1. MgO: PBEsol atomic volume 9.3 Å^3/atom [measured: volume = 9.34 Å³/atom (296 K, diffraction)]